Calculations on K2TiTeO6 [Fm-3m, cubic] (constrained to the K2HfTeO6 lattice) with LDA+U (remark: doubtful) yield an ε_s of 75.9.

With PBEsol, we obtain for ordered Mg0.2Zn0.2Cd0.6Te [P1, triclinic] a Voigt–Reuss–Hill shear modulus of 14.99 GPa, a VRH Young's modulus of 40.16 GPa, a frequency of the highest optical mode at Γ in the computed cell of 246.8 cm-1, an enthalpy of mixing ΔH_mix from the I-4 end members MgZn4Te5 and MgCd4Te5 of 1.476 meV/atom, a ν_H of 0.339 and a longitudinal wave speed c_L in a polycrystal of 3.374 km/s.

Calculations on MgZn5S3Se3 [P3m1, trigonal] with LDA yield an average electron effective mass of 0.14 mₑ.

With PBEsol, we obtain for Sr5CaSn2O2 [I4/mmm] a calculated bandgap of 0.00 eV.

With LDA, we obtain for ordered Cd0.5Hg0.5Se0.75Te0.25 [Pm, monoclinic] an average volume per atom of 29.3 Å³/atom.

Experiment gives unstrained SrFeO3 (Pm-3m) a saturation moment per atom of 0.7 μB (in a saturating field, 4 K, pulsed-field magnetization along [111]). With LDA+SOC, we obtain for cubic perovskite SrFeO3 [Pm-3m] (+1.5% biaxial strain in the (110) plane) a net magnetic moment μ of 0.69 Bohr magnetons per atom.

Calculations on ordered In0.25Ga0.5Al0.25As [Pmm2, orthorhombic] (-1.6% (001) biaxial strain) with HSE06 (remark: without LO-TO splitting) yield a maximum zone-center phonon frequency (no LO-TO splitting) of 385 cm-1.

Calculations on Ru2N [P6_3/mmc, hexagonal] with HSE06 yield a DOS near E_F (about ±0.2 eV) of 0.714 states/eV per atom.

Calculations on Sr2Fe2OS2Cl2 [I4/mmm, tetragonal] with r²SCAN yield a theoretical density of 4.173 g/cc, an average nearest-neighbor distance of 2.569 Å, an a of 4.236 Å, a lattice parameter c of 19.42 Å and an average nearest-neighbor distance at the 4-coordinate Cl site of 2.860 Å.

Calculations on Co2AlSi2 [P-3m1, trigonal] (+0.75% (10-10) biaxial strain) with r²SCAN yield a lattice parameter c of 4.618 Å, a theoretical density of 5.489 g/cc, an average nearest-neighbor distance of 2.281 Å, a shortest Si–neighbor distance in the first coordination shell of 2.261 Å, a distance from Si to its farthest first-shell neighbor of 2.773 Å and a (10-10) out-of-plane strain of -0.441 %.

With HSE06, we obtain for LaAuSi [Pmmm, orthorhombic] a calculated bandgap of 0.00 eV.

Calculations on RbMgTlF4 [I4mm, tetragonal] with PBEsol yield a calculated direct band gap of 4.118 eV.

Calculations on ZrW2S5Se [Cm, monoclinic] with r²SCAN+rVV10 yield a lowest zone-centre optic mode frequency (negative when imaginary) of 58.51 cm-1.

With PET-OMAD-S (machine-learned potential), we obtain for ZnInGaS4 [I-4, tetragonal] a lowest zone-centre optic mode frequency (negative when imaginary) of 85.48 cm-1.

With r²SCAN+D3(BJ), we obtain for AlGaTe3 [P2_1/m, monoclinic] (remark: doubtful) a hole effective mass m_h* harmonically averaged over directions of 0.455 mₑ.

Calculations on ZrGeSb [P4/nmm, tetragonal] (+2% axial strain along [001] at fixed cross-section) with HSE06 (remark: without LO-TO splitting) yield a maximum zone-center phonon frequency (no LO-TO splitting) of 206 cm-1.

With HSE06, we obtain for HfVSi2O7 [C2, monoclinic] (pressurized to 4.5 GPa) (remark: without LO-TO splitting) a maximum zone-center phonon frequency (no LO-TO splitting) of 1216 cm-1.

Calculations on ordered InAs0.8Sb0.2 [R3m, rhombohedral] with optB86b-vdW (remark: doubtful: it includes the strain energy of another functional's geometry) yield a formation enthalpy of -0.14 eV atom⁻¹.

Calculations on Sc2PBi [P6_3/mmc, hexagonal] (+0.5% (11-20) biaxial strain) with r²SCAN (remark: without LO-TO splitting) yield a maximum zone-center phonon frequency (no LO-TO splitting) of 299 cm-1.

With HSE06, we obtain for RbO3Br [R3m, rhombohedral] a calculated direct band gap of 5.402 eV.

With mBEEF, we obtain for HfAuAl [Amm2, orthorhombic] (remark: doubtful: the cells may differ in a second way, such as a distortion that only some of them made, so their differences needn't come from the stated change) a DOS near E_F (about ±0.4 eV) of 0.503 states/eV per atom.

With HSE06, we obtain for LiZrSe2 [P-3m1] (-1.5% uniaxial strain along [0001]) a calculated bandgap of 0.00 eV.

With r²SCANh, we obtain for Ag2SiS3 [Cc, monoclinic] (pressurized to 2 GPa) a calculated bandgap of 2.59 eV.

Calculations on MgCd2Sn2Se5 [R3m] with PET-OMat-S (machine-learned potential) yield an elastic tensor component C44 of 27.71 GPa, a ν_H of 0.301, a longitudinal wave speed c_L in a polycrystal of 3.833 km/s, an aggregate shear-wave velocity V_S of 2.046 km/s and a Debye temperature from elastic constants of 233.2 K.

With HISS+SOC, we obtain for MgRuPdIn [F-43m, cubic] an average volume per atom of 15.8 Å³/atom.

With PET-OMat-S (machine-learned potential), we obtain for magnesium tin nitride [I4_1/amd, tetragonal] an elastic tensor component C44 of 148.1 GPa, a ν_H of 0.195, a longitudinal wave speed c_L in a polycrystal of 6.910 km/s, an aggregate shear-wave velocity V_S of 4.253 km/s and a Debye temperature from elastic constants of 618.6 K.

With optB88-vdW, we obtain for Sc4CNO2 [I4/mmm, tetragonal] a DOS near E_F (about ±0.2 eV) of 0.193 states/eV per atom.

With r²SCAN+rVV10, we obtain for Ca2PtO4 [Imma, orthorhombic] a formation enthalpy of -2.15 eV atom⁻¹.

With r²SCAN+D3(BJ), we obtain for Bi4SOSe2Cl4 [Cm] (+4.5% uniaxial strain along [001], other dimensions held) a lowest zone-centre optic mode frequency (negative when imaginary) of -36.74 cm-1.

Calculations on Au2ZrCl6 [P-3m1, trigonal] with PBEsol yield a frequency of the highest optical mode at Γ in the computed cell of 354.6 cm-1.

Calculations on Ru2CoAl4 [R-3m] (+2% uniaxial strain along [11-20], other dimensions held) with r²SCAN (remark: without LO-TO splitting) yield a maximum zone-center phonon frequency (no LO-TO splitting) of 346 cm-1.

With PBEsol, we obtain for ordered Ga0.5In0.5F2 [C2/c, monoclinic] (remark: without LO-TO splitting) a maximum zone-center phonon frequency (no LO-TO splitting) of 571 cm-1.